Calculated properties

Compound; Symmetry; System; Theory; Remark; Result; measured
orthorhombic SrGa2S4; Fddd, orthorhombic; on the r2SCAN structure; DD-RSH-CAM with spin-orbit coupling; -; computed minimum direct energy gap 4.82 eV; -
Cs4Ge(P2Se6)2; Pca21; -; HSE06+D3; -; computed energy band gap 2.17 eV; Cs4Ge(P2Se6)2 (orthorhombic): band gap 2.0 eV
tetragonal ZrSiO4; I41/amd, tetragonal; on the r2SCAN structure; LC-ωPBE; -; computed energy band gap 12.27 eV; band gap 6.5 eV (body-centred tetragonal, approximate)
orthorhombic NaIn(TeO3)2; Pbca, orthorhombic; -; PBE0; -; E_form -1.32 eV/atom; -
alpha-BeCl2; Ibam; -; PBE; -; average volume per atom 29.8 Å³/atom; volume 22.58 Å³/atom (diffraction)
chalcopyrite CuInSe2; I-42d; -; HSEsol; -; "elastic tensor component C33 85.9 GPa; elastic tensor component C44 35.2 GPa; elastic tensor component C66 34.6 GPa"; -
cubic CoSb3; Im-3, cubic; -; HSE06; -; E_form -0.12 eV/atom; formation enthalpy -16 kcal/mol (single crystal, 298 K)
tetragonal SeO2; P42/mbc, tetragonal; -; B3LYP; -; computed minimum direct energy gap 5.73 eV; -
hexagonal TbInO3; P63cm, hexagonal; -; r2SCAN0; 4f levels left out; computed energy band gap 4.65 eV; -
tetragonal Hf3Si2; P4/mbm, tetragonal; -; SCAN; -; "lattice parameter a 6.977 Å; lattice parameter c 3.618 Å"; a = 6.982 Å (powder, Debye-Scherrer X-ray diffraction)
cubic perovskite CsCaCl3; Pm-3m, cubic; -; vdW-DF2; -; lattice parameter a 5.480 Å; a = 5.396 Å (perovskite)
rhombohedral Cs4PbBr6; -; -; PBE; -; "lattice parameter a 14.065 Å; lattice parameter c 17.563 Å"; a = 13.722, c = 17.299 Å (293 K, diffraction)